Calculated properties

Calculations on Ag1 Au1 Zn2 in P4/mmm, tetragonal with RPA@r²SCAN (remark: doubtful: it includes the strain energy of another functional's geometry) yield a formation energy of -0.2 eV per atom.

With DFT-HSE06, we obtain for In1 Nb3 in Pm-3n, cubic a volume of 18 Å³ per atom. As measured, In1 Nb3 (Pm-3n) has a volume of 18.64 Å³/atom (diffraction).

Calculations on Al1 Cr4 Mo1 in F-43m, cubic with RPA@PBEsol (remark: doubtful: it includes the strain energy of another functional's geometry) yield a formation energy of 0.0 eV per atom.

With DFT-HSE06, we obtain for Ag3 Hf1 Na1 S4 in P-42m, tetragonal an energy relative to the P-43m order of 139.2 meV/atom.